Measurements on NiTe (NiAs type, P63/mmc) find a formation enthalpy of -8.52 kcal/mol (298 K). With r2SCAN+rVV10, we obtain for nickel monotelluride [P-3m1] a formation energy from the elements of -0.15 eV atom⁻¹. In the lab, Mn2Ti (P63/mmc) shows a formation enthalpy of -86.75 kJ/mol (298 K, drop calorimetry). With r2SCAN meta-GGA, we obtain for Mn2Ti [I4/mmm] a formation energy from the elements of -0.08 eV atom⁻¹. With r2SCAN+rVV10, we obtain for Rb2NH2Cl [Pnma] a formation energy from the elements of -1.05 eV atom⁻¹. With r2SCAN meta-GGA, we obtain for Nb3Ag5 [C2/m] a formation energy from the elements of 0.02 eV atom⁻¹. Calculations on Ni3TiO5 [Cm] with r2SCAN+U yield a formation energy from the elements of -1.86 eV atom⁻¹. With r2SCAN meta-GGA, we obtain for Co2VSi [Fm-3m] a formation energy from the elements of -0.47 eV atom⁻¹. With r2SCAN meta-GGA, we obtain for WTe [P63/m] a formation energy from the elements of -0.07 eV atom⁻¹. With r2SCAN meta-GGA, we obtain for Sc2BiTe [Pbcm] a formation energy from the elements of -1.11 eV atom⁻¹. Calculations on Au3W2P5 [Pmn21] with r2SCAN+rVV10 yield a formation energy from the elements of -0.26 eV atom⁻¹. Calculations on ordered K1.5Na0.5RuO4 [C2/c] with r2SCAN meta-GGA yield a formation energy from the elements of -1.49 eV atom⁻¹. With r2SCAN+rVV10, we obtain for BeGeSb2 [I-42d] a formation energy from the elements of 0.02 eV atom⁻¹. Calculations on Ta2S5 [Pm] with r2SCAN+rVV10 yield a formation energy from the elements of -1.05 eV atom⁻¹. Measurements on MgSe (NaCl type (B1), Fm-3m) find a formation enthalpy of -272 kJ/mol (298 K). Calculations on magnesium selenide [P4/nmm] with r2SCAN+rVV10 yield a formation energy from the elements of -1.32 eV atom⁻¹. Calculations on Cu4HfMg [F-43m] with r2SCAN meta-GGA yield a formation energy from the elements of -0.15 eV atom⁻¹. Calculations on La3O4F [P-1] with r2SCAN meta-GGA yield a formation energy from the elements of -3.83 eV atom⁻¹. With r2SCAN meta-GGA, we obtain for Bi3Sr [Pm-3m] a formation energy from the elements of -0.48 eV atom⁻¹. With r2SCAN meta-GGA, we obtain for LiB3O2N2 [P-4m2] a formation energy from the elements of -1.85 eV atom⁻¹. Calculations on Ir4Mn3 [R3] with r2SCAN meta-GGA yield a formation energy from the elements of -0.31 eV atom⁻¹. Calculations on Mn2Ca2LiP3 [P63/mmc] with r2SCAN meta-GGA yield a formation energy from the elements of -0.99 eV atom⁻¹. With r2SCAN+rVV10, we obtain for Ti2CoTe5 [P-31m] a formation energy from the elements of -0.62 eV atom⁻¹. With r2SCAN+rVV10, we obtain for CuOHBr [P21/c] a formation energy from the elements of -0.75 eV atom⁻¹. With r2SCAN+rVV10, we obtain for Ti2VTeSe4 [P-1] a formation energy from the elements of -1.14 eV atom⁻¹. Calculations on TiMnAuP [Cm] with r2SCAN+rVV10 yield a formation energy from the elements of -0.78 eV atom⁻¹. Calculations on Ti2YCaO6 [Pc] with r2SCAN+U yield a formation energy from the elements of -3.53 eV atom⁻¹.